Simulation summary

The Hᵢ× defect in CaSc₂Pd₂ (space group No. 127) (30-atom cell, from the pure elements) was studied in r2SCAN+SOC (remark: doubtful: it includes the strain energy of another functional's geometry), where its formation energy equals -0.7 eV.

Within DFT-HSE06, CaTiN₂ (space group No. 59) is found to have an a of 3.659 angstrom, a b-axis length of 3.867 angstrom, a unit cell dimension c of 7.525 angstrom, a density ρ of 3.617 g/cm³, an average nearest-neighbor distance ⟨dNN⟩ of 2.007 angstrom and a shortest nearest-neighbor distance of 1.823 angstrom. In the lab, CaTiN2 (Pmmn) shows a = 3.613 Å (293 K, diffraction, on the paper's own axes).

RuNi₄(110) surface (space group No. 87) (11.9 Å film) was studied in BLYP (remark: doubtful: it includes the strain energy of another functional's geometry), where its specific surface energy equals 1.7 J/m^2.

Within rVV10, the Rh(Os) defect (site 2 of 2) in OsSi₂ (space group No. 64) (1 in 8) (remark: doubtful: it includes the strain energy of another functional's geometry) is found to have a ΔE_sub of 0.5 eV.

Ni₂Zr₃Ge₄ (space group No. 12) was studied in DFT-PBEsol, where its Debye temperature from elastic constants equals 362.9 K.

Ti₅ZnSb₂(101) surface (space group No. 140) (4.6 Å film) was studied in DFT (LDA), where its E_vac − EF equals 3.7 eV.

Within DFT-r2SCAN, the (001) surface of RuAsTe (space group P21/c) (8.8 Å film) is found to have a specific surface energy of 1.1 J/m^2.

Within DFT-HSE06, delafossite ScCuO2 (space group R-3m) is found to have a calculated widest band gap in the vicinity of the Fermi level of 3.615 eV and a calculated highest occupied to lowest unoccupied eigenvalue gap of 3.615 eV. Experimentally, it has an optical gap of 3.88 eV (3-layer polytype, powder, UV-vis absorption spectra).

Within DFT-HSE06, the V(Se)× defect (4-fold site) in K₂Se₅ (space group No. 12) (28-atom cell, K-rich) (remark: doubtful: it includes the strain energy of another functional's geometry) is found to have a formation energy of 0.4 eV.

Within DFT-PBEsol, the V(Nb)× defect (next to 4 Nb and 4 W) in Nb₅W (space group No. 65) (24-atom cell) is found to have a N(E) within ~0.4 eV of EF of 1.159 states/eV per atom.

Ag₂Cu₃In(010) surface (space group No. 8) (4.6 Å film) was studied in optB88-vdW, where its N(E) within ~0.2 eV of EF equals 0.311 states/eV per atom.

SrNi₄In₂ (space group No. 140) was studied in vdW-DF-cx, where its N(E) within ~0.4 eV of EF equals 0.941 states/eV per atom.

Within BEEF-vdW, GaAlB₂P₄(010) surface (space group No. 8) (5.2 Å film) (remark: doubtful: it includes the strain energy of another functional's geometry) is found to have a specific surface energy of 1.0 J/m^2.

Within DFT-HSE06, Ba2WInO6 (space group Fm-3m) (remark: doubtful: the run may have ended in a false, metastable or unconverged electronic or spin state) is found to have a N(E) within ~0.4 eV of EF of 0.367 states/eV per atom.

Within DFT-r2SCAN, BaScAuS3 (space group P21/m) (remark: doubtful: the gap is so narrow that the bands may be inverted) is found to have an electron effective mass of 0.42 m_0.

Hf₂S₃(11-20) surface (space group No. 148) (9.1 Å film) was studied in DFT-r2SCAN, where its average nearest-neighbor distance ⟨dNN⟩ equals 2.489 angstrom, its geometric slab thickness excluding atomic radii equals 8.976 angstrom and its shortest nearest-neighbor distance equals 2.417 angstrom.